Simulation summary

According to HSE06@PBE, Sr2PbSnO6 (I4/m, tetragonal) (at 6 GPa) has a computed min. direct gap of 2.254 eV.

At the MACE-MPA-0 (machine-learned potential) level, SnSi5C6 (P3m1, trigonal) (-1.2% biaxial strain in the (0001) plane) shows a volume of 11.2 Å^3/atom.

At the LDA level, NaRb3H4 (Pmmm, orthorhombic) shows a bulk elastic modulus of 15 GPa.

According to PBEsol, CoNiSi4 (R-3m, rhombohedral) has a ρ_calc of 5.032 g/cm³, an average nearest-neighbor distance ⟨d_NN⟩ of 2.291 Å, a length of lattice vector a of 3.771 Å, a lattice parameter c of 18.49 Å and an average distance from the Co site to its 8 nearest neighbors of 2.292 Å.

According to PBE, MoAs2 (C2/m, monoclinic) has a volume of 17.2 Å^3/atom. In the lab, MoAs2 (C2) shows a volume of 16.77 Å³/atom (diffraction).

At the PBE0@PBE level, BN (Fmm2, orthorhombic) shows a computed min. direct gap of 6.668 eV. Experiment gives BN (hexagonal (layered), P63/mmc) a smallest direct gap of 6.42 eV (film, 300 K, photocurrent excitation spectroscopy).

According to SCAN, CsYHf2O6 (P4/mmm, tetragonal) (remark: doubtful: it includes the strain energy of another functional's geometry) has a formation energy from the elements of -3.46 eV atom⁻¹.

At the MACE-MPA-0 (machine-learned potential) level, LiBiO3 (R-3c, rhombohedral) (remark: without LO-TO splitting) shows a highest phonon wavenumber at q = 0 (without LO–TO splitting) of 635 1/cm.

At the EAM (force field) level, L12-ordered Fe3Pt shows a bulk elastic modulus of 159 GPa.

At the GFN1-xTB (tight binding) level, beta-Si3N4 (+3% uniaxial strain along [0001], other dimensions held) shows a strain energy per atom of 11.38 meV/atom and an applied uniaxial stress (σ > 0 for tension) of 10.48 GPa.

At the PBE level, TaNbRu5Co (Immm, orthorhombic) shows a volume of 14.4 Å^3/atom.

According to PBEsol, InTlTe (Pnma, orthorhombic) (on the lattice of AgTlTe) has an average DOS within approximately ±0.4 eV of the Fermi level of 0.213 states/eV per atom.

At the PBEsol level, TaVO5 (P21/m) (+1% uniaxial strain along [100], other dimensions held) shows a computed min. direct gap of 1.754 eV.

At the SevenNet-l3i5 (machine-learned potential) level, LiCoF4 (P21/c, monoclinic) (-2% uniaxial strain along [010]) shows a strain energy per atom of 0.440 meV/atom and an applied uniaxial stress (σ > 0 for tension) of -0.633 GPa.

At the PBE level, Fe3Ni5Zn2 (P4/mmm, tetragonal) shows a length of lattice vector a of 2.582 Å, a lattice parameter c of 17.47 Å, a ρ_calc of 8.435 g/cm³, an average nearest-neighbor distance ⟨d_NN⟩ of 2.516 Å, a shortest center-to-vertex distance in the Zn coordination polyhedron of 2.551 Å and a largest Zn–ligand distance in the first coordination shell of 2.582 Å.

According to HSE06, alpha-cristobalite GeO2 (P41212, tetragonal) has a computed band gap E_g of 5.14 eV. When GeO2 (rutile, P42/mnm) is measured, the band gap is 4.68 eV.

According to PBEsol, Pd4Ni2Si3 (Amm2, orthorhombic) has a formation energy from the elements of -0.71 eV atom⁻¹.

According to PET-OMat-S (machine-learned potential), Ca2ScMnBi4 (P-4m2, tetragonal) has a lowest zone-centre optic mode frequency (negative when imaginary) of -26.20 1/cm.

According to r2SCAN+rVV10, Hg2Sb2Te5 (P-3m1, trigonal) (+2% biaxial strain in the (0001) plane) has a computed band gap E_g of 0.00 eV.

At the PBEsol level, ZnIn2Se4 (I-4) shows an average electron effective mass of 0.10 m_e.

According to PBE+D3(BJ), Se (Pm-3m, cubic) has a bulk elastic modulus of 79 GPa. As measured, Se (P3121) has a bulk modulus of 8.3 GPa (298 K).

At the PBE0 level, CuP2SbSe6 (P-31c) shows a computed min. direct gap of 2.146 eV.

According to LDA, GeSi2N4 (Cc) (+0.5% uniaxial strain along [010]) (remark: doubtful) has a m_h* (harmonic average over directions) of 1.348 m_e.

According to PBE+D3(BJ), InGaS2 (P-6m2, hexagonal) (-3.6% uniaxial strain along [0001]) has an average Poisson strain of 0.488 %.

According to PBE, NiZnAl2 (P21/m, monoclinic) (+2% biaxial strain in the (010) plane, other dimensions held) has an average DOS within approximately ±0.2 eV of the Fermi level of 0.312 states/eV per atom, a strain energy per atom of 8.330 meV/atom and a mean in-plane normal stress in the tension-positive convention of 4.651 GPa.

At the PBEsol level, AuGa3 (I4/mmm, tetragonal) shows a computed band gap E_g of 0.00 eV.

At the PBEsol level, LaSi2 (P6/mmm, hexagonal) shows a volume of 21.0 Å^3/atom.

According to r2SCAN, a sheet of V3Se4S2 (on the lattice of Sn3Se4S2) has a maximum spin magnetic moment on a single atom of 1.709 Bohr magnetons.

At the optB86b-vdW level, LaLuAl2O6 (I-42m, tetragonal) shows a m_h* (harmonic average over directions) of 1.035 m_e.

At the PBE level, V6SnSb (Pm-3, cubic) (+1% biaxial strain in the (110) plane) shows an average DOS within approximately ±0.2 eV of the Fermi level of 0.975 states/eV per atom, a strain energy per atom of 2.060 meV/atom and a mean in-plane normal stress in the tension-positive convention of 2.238 GPa.

According to PBEsol, rock salt SnSe (Fm-3m, cubic) has a length of lattice vector a of 5.942 Å, a ρ_calc of 6.259 g/cm³, an average nearest-neighbor distance ⟨d_NN⟩ of 2.971 Å, a shortest center-to-vertex distance in the Sn coordination polyhedron of 2.971 Å and a largest Sn–ligand distance in the first coordination shell of 2.971 Å. Experimentally, it has a = 6.02 Å (halite, 298 K). Experimentally, SnSe (Pnma) has a density of 6.18 g/cm³ (theoretical (fully dense) density).

According to PET-OMat-S (machine-learned potential), TaNb2C3 (Immm) (-0.75% uniaxial strain along [001]) has a volume of 11.3 Å^3/atom.